DFT results

FrCdCl<sub>3</sub> (francium cadmium chloride) (Pm-3m), +2.25% [110]/[001] shear strain / DD-RSH-CAM / computed band gap: 4.78 eV
ZrIr2Zn (P4/mmm) / hybrid DFT (HSE06) / bulk modulus: 221 GPa
Mo<sub>2</sub>TiSe<sub>6</sub> (molybdenum titanium selenide) (C2/m) / r2SCAN+rVV10 / computed band gap: 0.00 eV
InGa3P3Sb (P3m1), +1.6% biaxial strain in the (11-20) plane / DFT (r2SCAN) / strain normal to the (11-20) plane: -0.967 %
Pb3Sn2Se5 (Immm), on the lattice of Pb3Sn2S5 / DFT (r2SCAN) / mean distance to the nearest neighbour: 2.928 Å / mean distance from the Se site to its 6 nearest neighbours: 2.957 Å
TaSe<sub>2</sub> (tantalum selenide) (R-3m) / HSEsol+SOC / computed band gap: 0.00 eV; vs experimental value: TaSe2 (P63/mmc): band gap = 0 eV (a metal, no gap)
CaPdAuAg (I-4m2) / DFT (r2SCAN) / volume: 18.7 Å³ per atom
LiAg<sub>2</sub>AsSe<sub>4</sub> (I-4) / DFT (r2SCAN) / lattice constant a: 5.965 Å / lattice constant c: 11.32 Å / density: 5.058 g/cm³ / mean distance to the nearest neighbour: 2.451 Å / mean distance from Se to its 4 nearest neighbours: 2.545 Å
ScInAl<sub>2</sub>O<sub>6</sub> (scandium indium aluminum oxide) (P-3m1) / DFT (r2SCAN) (remark: without LO-TO splitting) / highest zone-center phonon: 799 cm⁻¹
CsRb3Tl2Ag2Te4 (Pm) / hybrid DFT (HSE06) / density: 5.287 g/cm³ / mean distance to the nearest neighbour: 3.194 Å / lattice constant a: 5.637 Å / lattice constant b: 4.857 Å / lattice constant c: 17.48 Å / β of the conventional cell: 91.13 °
argyrodite Li<sub>6</sub>PO<sub>5</sub>Cl / SevenNet-l3i5 (machine-learned potential) / formation energy: -2.18 eV per atom
Zr<sub>2</sub>NbAuN (zirconium niobium gold nitride) (P4/mmm) / AM05 / density of states within about 0.2 eV of the Fermi level: 0.596 states/eV per atom
Ti2ZrS4Se2 (P3m1), -1% biaxial strain in the (0001) plane / r2SCAN+D3(BJ) / volume: 20.9 Å³ per atom
Ag-Cu compound AgCu (Pm-3m) / WC / density of states within about 0.2 eV of the Fermi level: 0.281 states/eV per atom / mean Fermi velocity: 12.88 10⁵ m/s / shear modulus (Hill average): 27.84 GPa / Young's modulus (Hill average): 78.08 GPa / elastic constant C11: 136.6 GPa / elastic constant C12: 131.8 GPa
V-Cu-Zn compound V<sub>2</sub>Cu<sub>3</sub>Zn (P4/mmm) / DFT (PBEsol) / elastic constant C33: 228.7 GPa / elastic constant C44: 114.1 GPa / Drude plasma energy (mean over directions): 5.772 eV / Drude plasma energy (in the basal plane): 6.511 eV / Drude plasma energy (along c): 3.897 eV / resistivity times mean free path, ρλ (mean over directions): 6.861 10⁻¹⁶ Ω m²
BaCdSe2O6 (R-3, rhombohedral), same cell size and shape as BaSrSe2O6 / r2SCAN+D3(BJ) / computed smallest direct gap: 4.202 eV